We ran GGA-PBEsol on InAsCrO6 (space group P312) and found that its formation energy from the elements is -1.40 eV per atom.
When the Ti2NbN3(110) surface (space group I4/mmm) (8.6 Å thin film) is calculated with GGA-PBE, the electronic DOS in a window of about ±0.2 eV centered on the Fermi energy is 0.486 states/eV per atom.
When the Hf2CSi(100) surface (space group Imm2) (7.7 Å thin film) is calculated with GGA-PBEsol, the E_vac − EF is 3.92 eV.
When Zn incorporated on the Cu sublattice in sulvanite-type copper tantalum sulfide (space group P-43m) (doped with 16.7% zinc) is calculated with GGA-PBEsol (remark: doubtful), the calculated max. energy gap near EF is 1.778 eV. As measured, undoped Cu3TaS4 (P-43m) has a band gap of 2.83 eV (powder, optical spectroscopy).
We ran r²SCAN on the V2CAs MAX phase(11-20) surface (4.6 Å thin film) and found that its electronic DOS in a window of about ±0.2 eV centered on the Fermi energy is 0.855 states/eV per atom.
When a neutral Ru monovacancy in MoRu3 (space group P6_3/mmc) (simulation box of 24 atoms) is calculated with DFT-LDA, the electronic DOS in a window of about ±0.4 eV centered on the Fermi energy is 0.968 states/eV per atom.
When the CoPt2Ni(110) surface (space group Pmmm) (8.7 Å thin film) is calculated with GGA-PBE, the average nearest-neighbor distance is 2.589 Å, the z_max − z_min of the slab's atomic positions is 6.540 Å and the minimum nearest-neighbour distance is 2.535 Å.
When the InPbTe2(110) surface (space group P4/mmm) (12.6 Å thin film) is calculated with GGA-PBE (remark: doubtful), the electronic DOS in a window of about ±0.2 eV centered on the Fermi energy is 0.350 states/eV per atom.
When SnSiO4 (space group Pmn21) is calculated with SevenNet-l3i5 (machine-learned potential), the atomic volume is 10.2 Å^3/atom.
When the GeSiO4(110) surface (space group C222_1) (5.0 Å thin film) is calculated with GGA-PBEsol, the specific surface energy is 0.57 J/m².
We ran PBEsol+D3(BJ) on the InAl2NP2(11-20) surface (space group P3m1) (5.6 Å thin film) and found that its ionization energy is 5.15 eV.
We ran GGA-PBEsol on the C40 tantalum digermanide(0001) surface (9.0 Å thin film) and found that its E_vac − EF is 4.41 eV.
We ran DFT-LDA on a neutral O monovacancy (site 2 of 4) in GeSi3O8 (space group C2) (24-atom supercell, referenced to the pure elements) and found that its formation energy is 4.42 eV.
When the Co4Cu(001) surface (space group Immm) (12.2 Å thin film) is calculated with DFT-LDA, the average nearest-neighbor distance is 2.367 Å, the z_max − z_min of the slab's atomic positions is 10.78 Å and the minimum nearest-neighbour distance is 2.350 Å.
When ZrTiN2 (space group P4/mmm) is calculated with MACE-MPA-0 (machine-learned potential), the formation energy from the elements is -1.68 eV per atom.
We ran MACE-MPA-0 (machine-learned potential) on CsRbSnCl6 (space group F-43m) and found that its speed of sound (shear waves, polycrystal) is 1.295 km s⁻¹ and its θD from the mean sound velocity is 132.9 K.
We ran GGA-PBE on a (11-20) slab of hafnium (Hf) (thickness t ≈ 10 Å) (remark: doubtful) and found that its electronic DOS in a window of about ±0.2 eV centered on the Fermi energy is 0.768 states/eV per atom.
We ran DFT-LDA on the (101) surface of CuBi2 (space group I4/mcm) (8.8 Å film) (remark: doubtful: it includes the strain energy of another functional's geometry) and found that its specific surface energy is 0.44 J/m².
When a neutral Cd monovacancy in BaCdAlSi2 (space group P3m1) (simulation box of 30 atoms) is calculated with AM05, the electronic DOS in a window of about ±0.4 eV centered on the Fermi energy is 0.355 states/eV per atom.
When the wurtzite aluminum arsenide(10-10) surface (6.9 Å thin film) is calculated with HSE, the ionization energy is 5.83 eV. In experiments on AlAs (F-43m), the ionisation energy is 6 eV.
When WMoS2Se2 (space group P-6m2) is calculated with rev-vdW-DF2, the formation energy from the elements is -0.78 eV per atom.
When a sheet of Fe2AsCl (space group P4mm) (1 layer) is calculated with DFT-LDA, the electronic DOS in a window of about ±0.2 eV centered on the Fermi energy is 0.513 states/eV per atom, the spin polarization around the Fermi energy is 35.86 % and the max. atomic spin moment ms is 2.309 μ_B.
We ran GGA-PBE on Ti8Mn4BeOs3 (space group Pm-3m) and found that its density is 8.839 g/cm³, its average nearest-neighbor distance is 2.613 Å, its length of lattice vector a is 6.056 Å, its mean separation ⟨d⟩ between osmium and its 8 closest neighbors is 2.628 Å and its mean separation ⟨d⟩ between beryllium and its 8 closest neighbors is 2.604 Å.
We ran r²SCAN on a freestanding sheet of Bi2Sb2SeSTe4 and found that its ionization energy is 5.35 eV.